First-principles data

| Crystal | Symmetry | System | experiment | Functional | Result |
|---|---|---|---|---|---|
| ScBiFe2O6 | #146 | - | - | DFT (PBE) | a-axis lattice constant 5.416 Å; length of lattice vector c 14.08 Å; ρ_calc 6.429 g/cm3; mean nearest-neighbour distance 2.016 Å |
| La2FeAlO6 | #225 | - | - | DFT (PBEsol) | a-axis lattice constant 7.539 Å; ρ_calc 7.078 g/cm3; mean nearest-neighbour distance 2.034 Å |
| ordered Sn0.2Si0.3Ge0.5 | #119 | +2.4% biaxial strain in the (001) plane | - | DFT (PBEsol) | a-axis lattice constant 4.168 Å; length of lattice vector c 28.26 Å; ρ_calc 4.632 g/cm3; mean nearest-neighbour distance 2.488 Å; shortest bond length from Si to its first coordination sphere 2.454 Å; maximum distance from Si to its first-shell neighbors 2.462 Å |
| Sb2FeGaO6 | #146 | -1.5% biaxial strain in the (0001) plane | - | DFT (PBE) | a-axis lattice constant 5.567 Å; length of lattice vector c 14.52 Å; ρ_calc 5.943 g/cm3; mean nearest-neighbour distance 1.950 Å; shortest bond length from O to its first coordination sphere 1.918 Å; maximum distance from O to its first-shell neighbors 2.242 Å |
| Ni2Te2O9 | #43 | - | - | PBE+U | a-axis lattice constant 7.112 Å; b lattice parameter 28.57 Å; length of lattice vector c 6.527 Å |
| MnP-type CrP | - | - | a = 5.36, b = 3.11, c = 6.02 Å (on the paper's own axes), density = 5.5 g/cm³ (single crystal, 300 K, electrolytic crystals, specific gravity) | DFT (PBEsol) | a-axis lattice constant 5.280 Å; b lattice parameter 3.017 Å; length of lattice vector c 5.889 Å; ρ_calc 5.875 g/cm3; mean nearest-neighbour distance 2.284 Å; shortest bond length from P to its first coordination sphere 2.284 Å |
| Ta2VC3 | #71 | - | - | DFT (PBEsol) | a-axis lattice constant 3.083 Å; b lattice parameter 4.366 Å; length of lattice vector c 9.232 Å; ρ_calc 12.00 g/cm3; mean nearest-neighbour distance 2.158 Å; shortest bond length from C to its first coordination sphere 2.148 Å |
| PdAuSn8 | #21 | +1% biaxial strain in the (001) plane | - | DFT (PBEsol) | a-axis lattice constant 6.529 Å; b lattice parameter 11.62 Å; length of lattice vector c 6.442 Å; ρ_calc 8.515 g/cm3; mean nearest-neighbour distance 2.801 Å; shortest bond length from Pd to its first coordination sphere 2.788 Å |